Simulation summary

HSE predicts that barium tetragermanate-type BaO₉Si₄ (No. 150) has a calculated smallest valence-to-conduction band separation at the same k-point of 6.47 eV, a calculated electronic band gap E_g with SOC included of 6.48 eV, a mass density of 3.97 g/cm³ and an energy above the convex hull of competing phases of 49 meV per atom.
HSE gives Ga2AlTe3 (C2/m) a calculated smallest valence-to-conduction band separation at the same k-point of 1.99 eV.
HSE gives LiRhS2 (P-3m1) a calculated smallest valence-to-conduction band separation at the same k-point of 2.20 eV.
HSE gives K2SrTa2O7 (I4/mmm) a calculated smallest valence-to-conduction band separation at the same k-point of 4.13 eV, a mass density of 6.15 g/cm³ and an energy above the convex hull of competing phases of -43 meV per atom.
HSE gives BaTb2O4 (Pnma) (remark: 4f levels left out) a calculated smallest valence-to-conduction band separation at the same k-point of 4.72 eV.
HSE gives LaO₁₉Ta₇ (No. 188) a calculated smallest valence-to-conduction band separation at the same k-point of 4.75 eV, a mass density of 8.44 g/cm³ and an energy above the convex hull of competing phases of -12 meV per atom.
HSE gives Cu₂GeS₂Se₂Zn (No. 5) a calculated smallest valence-to-conduction band separation at the same k-point of 1.28 eV, a mass density of 4.95 g/cm³ and an energy above the convex hull of competing phases of 11 meV per atom. When Cu2GeS2Se2Zn (alloy, I-4) is measured, the band gap is 1.69 eV (film, external quantum efficiency edge).
r²SCAN+rVV10 gives Ga4SbAs3 (P-43m) a calculated smallest valence-to-conduction band separation at the same k-point of 0.46 eV. In the lab, GaAs0.75Sb0.25 (alloy, F-43m) shows a band gap of 1.08 eV (film, 300 K, photoemission).
r²SCANh predicts that CaGa₂O₄ (No. 33) has a calculated smallest valence-to-conduction band separation at the same k-point of 4.69 eV, a calculated electronic band gap E_g with SOC included of 4.69 eV, a mass density of 4.46 g/cm³ and an energy above the convex hull of competing phases of -2 meV per atom.
HSE predicts that Bi₂CaO₆ (No. 162) has a calculated smallest valence-to-conduction band separation at the same k-point of 2.83 eV and a calculated electronic band gap E_g with SOC included of 2.67 eV.
HSE predicts that rhombohedral Bi₂Te₃ (No. 166) has a calculated smallest valence-to-conduction band separation at the same k-point of 0.85 eV. As measured, it has a smallest direct gap of 0.18 eV.
r²SCAN predicts that ordered Ga₀.₅Al₀.₅Sb (No. 160) has a calculated smallest valence-to-conduction band separation at the same k-point of 0.65 eV.
HSE gives AlAsSeZn (No. 160) a calculated smallest valence-to-conduction band separation at the same k-point of 2.47 eV.
HSE gives Cu₃Se₂TaTe₂ (No. 35) a calculated smallest valence-to-conduction band separation at the same k-point of 2.37 eV and a calculated electronic band gap E_g with SOC included of 1.74 eV.
HSE gives berthierite (FeS₄Sb₂) a calculated smallest valence-to-conduction band separation at the same k-point of 1.81 eV and a calculated electronic band gap E_g with SOC included of 1.75 eV.
r²SCANh gives Cu₂MgSe₄Sn (No. 82) a calculated smallest valence-to-conduction band separation at the same k-point of 0.94 eV, a calculated electronic band gap E_g with SOC included of 0.90 eV, a mass density of 5.08 g/cm³ and an energy above the convex hull of competing phases of 3 meV per atom. In the lab, Cu2MgSe4Sn (tetragonal, I-42m) shows a density of 5.188 g/cm³ (polycrystal, directly measured).